- B1 CaS, uniaxially strained by +2.4% along [001]: PET-OMAD-S (machine-learned potential) average volume per atom 22.7 Å3/atom [experimental value: unstrained CaS (Fm-3m): volume = 23.03 Å³/atom (diffraction)]
- AlGa2P3 (#156): r2SCAN meta-GGA average volume per atom 20.6 Å3/atom
- rock-salt NbC (Fm-3m), +0.8% biaxial strain in the (001) plane: DFT (PBEsol) average volume per atom 11.2 Å3/atom [experimental value: unstrained NbC (Fm-3m): volume = 11.16 Å³/atom (diffraction)]
- KF (Fm-3m), at 6 GPa: WC average volume per atom 16.5 Å3/atom [experimental value: KF (Fm-3m) at ambient pressure: volume = 19.11 Å³/atom (diffraction)]
- zinc-blende SZn, at a pressure of 2.5 GPa: rSCAN average volume per atom 18.9 Å3/atom [experimental value: SZn (F-43m) at ambient pressure: volume = 19.84 Å³/atom (diffraction)]
- rock-salt BaSe (#225), at a pressure of 1.5 GPa: optB88-vdW average volume per atom 35.9 Å3/atom [experimental value: BaSe (Fm-3m) at ambient pressure: volume = 35.94 Å³/atom (diffraction)]
- Cs2GeH6 (#225): PET-MAD-S 1.6+D3(BJ) (machine-learned potential) average volume per atom 17.5 Å3/atom
- C3NbTa2 (#139): DFT (PBEsol) average volume per atom 11.0 Å3/atom
- hcp Rb (P63/mmc): DFT (PBEsol) average volume per atom 86.7 Å3/atom [experimental value: Rb (Im-3m): volume = 88.70 Å³/atom (90 K, diffraction)]
- α-CW: RPBE average volume per atom 10.7 Å3/atom [experimental value: volume = 10.38 Å³/atom (diffraction)]
- B2 RuSc: DFT (PBEsol) average volume per atom 15.9 Å3/atom [experimental value: volume = 16.43 Å³/atom (diffraction)]
- AlGaN2 (#123), uniaxially strained by -3% along [001]: PET-OMat-S (machine-learned potential) average volume per atom 9.0 Å3/atom
- HfN2Zr (#187): DFT (PBE) average volume per atom 11.9 Å3/atom
- Al3As4In (#215): GFN1-xTB (tight binding) average volume per atom 22.6 Å3/atom
- CdHgTe2 (P-4m2): optB88-vdW average volume per atom 37.2 Å3/atom
- β-brass (CuZn): DFT (PBEsol) average volume per atom 12.3 Å3/atom [experimental value: volume = 12.77 Å³/atom (diffraction)]
- AlCuTi (#216): SevenNet-0 (machine-learned potential) average volume per atom 16.3 Å3/atom
- MoSb (P-6m2): DFT (PBE) average volume per atom 19.9 Å3/atom
- Al2RhTi (#156): r2SCAN meta-GGA average volume per atom 15.3 Å3/atom
- MoNSiW (#25): DFT (PBEsol) average volume per atom 12.6 Å3/atom
- ceria (CeO2), at a pressure of 10 GPa: PET-OMat-S (machine-learned potential) average volume per atom 12.9 Å3/atom [experimental value: CeO2 (Fm-3m) at ambient pressure: volume = 13.18 Å³/atom (298 K, diffraction)]
- AgAu2Sn (#187): r2SCAN meta-GGA average volume per atom 21.7 Å3/atom
- fcc H2V: r2SCAN meta-GGA average volume per atom 6.1 Å3/atom [experimental value: volume = 6.49 Å³/atom (diffraction)]
- face-centered cubic Ti: DFT (PBE) average volume per atom 17.4 Å3/atom [experimental value: Ti (P63/mmc): volume = 17.66 Å³/atom (diffraction)]
- TlBiTe2 (C2/m): DFT (PBEsol) average volume per atom 33.8 Å3/atom
- tetragonal O3PbTi, (001) biaxial strain, ε = +1.6%: PW91+SOC (remark: doubtful: it relaxed to a cell whose proportions differ from the given one's by over 8%) average volume per atom 13.9 Å3/atom [experimental value: unstrained O3PbTi (P4mm): volume = 12.62 Å³/atom (298 K, diffraction)]
- BaMg2Sb2 (#164): DFT (PBEsol) average volume per atom 31.6 Å3/atom [experimental value: volume = 31.92 Å³/atom (diffraction)]
- breithauptite (NiSb) (P63/mmc), at 15 GPa: DFT-LDA average volume per atom 15.2 Å3/atom [experimental value: NiSb (P63/mmc) at ambient pressure: volume = 17.22 Å³/atom (diffraction)]
- IrO2 (#136), (100) biaxial strain, ε = -0.75%: DFT (PBEsol) average volume per atom 10.5 Å3/atom [experimental value: unstrained IrO2 (P42/mnm): volume = 10.68 Å³/atom (diffraction)]
- SiW (#221): DFT (PBE) average volume per atom 14.2 Å3/atom
- N2ScY (#129): DFT (PBEsol) average volume per atom 12.8 Å3/atom
- Ge2MoZr (#166): DFT (PBEsol) average volume per atom 17.9 Å3/atom